Task: estimate the r²SCAN result for fluorite-type CoSi2(111) surface (thickness t = 12.3 Å).
Answer: work function Φ 5.17 eV
Experiment gives CoSi2 (Fm-3m) a work function of 4.4 eV.

Task: estimate the r2SCAN+rVV10 result for In2TeSe (Cm).
Answer: computed minimum direct band gap 0.672 eV

Q: What does AM05 give for the (0001) surface of dhcp Co (P63/mmc) (6.0 Å film)?
A: The computed bandgap is 0.00 eV.
In the lab, bulk Co (A1, Fm-3m) shows a band gap of 0 eV (metallic, no gap).

Q: What does GGA-PBEsol give for rock-salt PbSe (Fm-3m)?
A: The a-axis length is 6.102 angstrom, the ρ is 8.368 g/cc, the average distance from each atom to its closest neighbor is 3.051 angstrom and the smallest interatomic separation is 3.051 angstrom.
Experimentally, it has a = 6.124 Å and a density of 8.15 g/cm³ (300 K).

Task: estimate the GGA-PBE result for 211 MAX phase Nb2AlC(10-10) surface (thickness t = 5.4 Å).
Answer: work function Φ 4.28 eV

Q: What does GGA-PBE give for NiSi(001) surface (Pmmn) (thickness t = 9.4 Å) (remark: doubtful: it includes the strain energy of another functional's geometry)?
A: The surface energy per unit area is 1.85 J/m².

Task: estimate the GGA-PBE result for ZnSnO3 (C2/m).
Answer: V/N 12.7 Å³ per atom

Task: estimate the PET-MAD-S 1.6 (machine-learned potential) result for a neutral indium-on-gallium antisite (In_Ga) in InGaAl2O6 (R3) (40-atom cell, chemical potentials of the pure elements).
Answer: E_form 0.97 eV

Task: estimate the WC result for the (0001) surface of dhcp Al (P63/mmc) (7.0 Å film) (remark: doubtful: it includes the strain energy of another functional's geometry).
Answer: surface energy per unit area 0.89 J/m²
When Al (Fm-3m) is measured, the mean surface energy is 1.08 J/m² (at the melting point).

Task: estimate the r²SCAN result for HfSnSiGeO8 (Cmm2).
Answer: me* 0.36 m0

Task: estimate the LDA result for CsKPdF6 (F-43m).
Answer: me* 2.55 m0

Q: What does PBE+D3(BJ) give for a neutral sulfur vacancy defect (Vac_S) (next to 3 Ti) in TiSnS4 (P-3m1) (24-atom host supercell)?
A: The mean outward NN displacement Δr around the defect is 0.271 angstrom and the largest host-atom relaxation distance is 0.275 angstrom.

Q: What does GGA-PBEsol give for the (311) surface of antifluorite Mg2Ge (Fm-3m) (9.6 Å film)?
A: The surface energy per unit area is 1.21 J/m².

Q: What does r²SCAN give for copper replacing zinc (Cu_Zn) (site 2 of 2) in MgCd3Zn2O6 (P3m1) (x_Cu = 16.7%)?
A: The total magnetic moment per cell is 1.077 Bohr magnetons and the largest local magnetic moment (spin contribution) is 0.695 Bohr magnetons.

Task: estimate the GGA-PBEsol result for a neutral Pt-on-Ti antisite (11-fold site) in Ti2PtNiSi2 (Pmn21) (24-atom cell, from the pure elements).
Answer: E_form 1.67 eV

Q: What does PET-OMat-S (machine-learned potential) give for PtNiSi(110) surface (F-43m) (thickness t = 3.9 Å)?
A: The surface energy per unit area is 1.54 J/m².